Simulation summary

Within MACE-MPA-0 (machine-learned potential), GaSc₄YN₆ (P3m1) (remark: without LO-TO splitting) is found to have a top optical phonon of 624 cm⁻¹.

SbGaS₂Se (Cm) was studied in HSE06, where its theoretical smallest direct gap equals 1.700 eV.

ordered Mg₀.₂₅Hg₀.₇₅Se (Amm2) was studied in r²SCAN, where its volume equals 28.8 Å³ per atom.

Within LDA, IrLaSbO₆ (P312) (biaxially strained by -3% in the (0001) plane) is found to have a density of states within about 0.2 eV of the Fermi level of 0.699 states/eV per atom, a spin polarisation near the Fermi level of -51.63 % and a largest spin moment on one atom of 0.497 μB.

Fe6GaSi (P-6m2) was studied in r²SCAN, where its volume equals 11.8 Å³ per atom.

Within r²SCAN, LiNb13O33 (C2/m) is found to have a mean electron mass of 0.88 electron masses.

Within PBEsol, Zn₁₂Cr (Im3̄) (remark: not the ground state) is found to have a net moment of 0.16 μB per atom.

Within r²SCAN, LaTeO (Cmce) ((001) biaxial strain, ε∥ = +1.5%, ε⊥ = 0) is found to have a density of states within about 0.4 eV of the Fermi level of 0.180 states/eV per atom, an energy relative to the unstrained cell of 5.159 meV/atom and a mean in-plane stress, positive in tension of 2.373 GPa.

Al₂Ga₂NP₃ (Cm) (biaxially strained by +2% in the (100) plane) was studied in HSE06, where its lattice constant a equals 12.12 Å, its lattice constant b equals 3.736 Å, its lattice constant c equals 6.497 Å, its density equals 3.451 g/cm³, its mean distance to the nearest neighbour equals 2.166 Å and its shortest distance from Al to its first shell of neighbours equals 1.954 Å.

1T-NbS₂ (uniaxially strained by +2% along [112̄0]) was studied in r2SCAN+D3(BJ), where its lattice constant a equals 3.371 Å, its lattice constant c equals 5.846 Å, its density equals 4.479 g/cm³, its mean distance to the nearest neighbour equals 2.470 Å, its shortest distance from S to its first shell of neighbours equals 2.470 Å and its longest distance from S to its first shell of neighbours equals 2.479 Å. In the lab, NbS2 (P-3m1) shows a = 3.42, c = 5.938 Å (film, 293 K, synchrotron powder XRD). In the lab, unstrained NbS2 (phase not stated) shows a density of 4.4 g/cm³.

Within PBEsol, Sn₂Ba₃O₇ (Cmmm) (biaxially strained by -0.8% in the (100) plane) is found to have a theoretical smallest direct gap of 1.962 eV.

ordered Ga₀.₆Al₀.₄As (I4̄m2) (uniaxially strained by -1.5% along [100]) was studied in TPSS, where its mean electron mass equals 0.07 electron masses.